Calculated properties

| Formula | Symmetry | System | Functional | Remark | Average volume per atom [Å³/atom] | expt. |
|---|---|---|---|---|---|---|
| AgCoBa2C | P4/mmm | at 6 gigapascals | MACE-MPA-0 (machine-learned potential) | - | 22.8 | - |
| InGaBAlSb4 | Pm | - | GGA-PBEsol | - | 27.2 | - |
| antiperovskite AlY3C | - | - | GGA-PBEsol | - | 22.6 | - |
| Ni5TiSb | P4/mmm | - | GGA-PBEsol | - | 13.1 | - |
| AuScO2 | R-3m | (0001) in-plane biaxial strain of +1% | MACE-MPA-0+D3(BJ) (machine-learned potential) | - | 14.0 | - |
| Ru2Nb | Fd-3m | - | HSE12 | - | 15.0 | - |
| chalcopyrite ZnSnN2 | I-42d | -1% biaxial strain in the (001) plane | PET-MAD-S 1.6 (machine-learned potential) | - | 13.4 | - |
| CuAgCd | I4mm | - | PET-OMAD-S (machine-learned potential) | doubtful: it relaxed to a cell whose proportions differ from the given one's by over 8% | 15.8 | - |
| In2Ba3P4 | C2/c | - | r²SCAN | - | 30.4 | - |
| Pb2TlKCl6 | R3 | - | GGA-PBEsol | - | 32.6 | - |
| Pb3GeSe4 | R-3m | - | GFN1-xTB (tight binding) | - | 24.2 | - |
| ordered Zr0.5Hf0.5Se2 | C2/m | - | rVV10 | - | 25.9 | - |
| Sr2SiO4 | I4/mmm | - | WC | - | 12.0 | - |
| Al3Cd2Sr | P6/mmm | - | optB88-vdW | - | 23.4 | - |
| AuAgZn2 | Fm-3m | - | PET-OMat-S (machine-learned potential) | - | 16.1 | volume 15.60 Å³/atom (diffraction) |
| PdPtRuNb | Pmmm | - | PET-MAD-S 1.6 (machine-learned potential) | - | 15.1 | - |
| In5P2As3 | I-4m2 | - | PBE0 | - | 27.2 | - |
| ordered Mo0.5W0.5Se3 | P4/n | - | MS0 | - | 30.6 | - |
| Ba2MgCaSe4 | P2/m | - | r²SCAN | - | 29.6 | - |
| TiSc2N3 | Immm | - | HSE | - | 10.5 | - |
| ordered CsBa0.5Sr0.5F3 | Fm-3m | - | MS1 | - | 24.2 | - |
| ordered Mg0.5Zn0.5O | P63mc | at 3 gigapascals | r²SCAN | - | 11.6 | - |
| LaRuRhP2 | I-4m2 | - | SevenNet-l3i5 (machine-learned potential) | - | 17.9 | - |
| HgCd2S2Te | Imm2 | - | vdW-DF2 | - | 32.1 | - |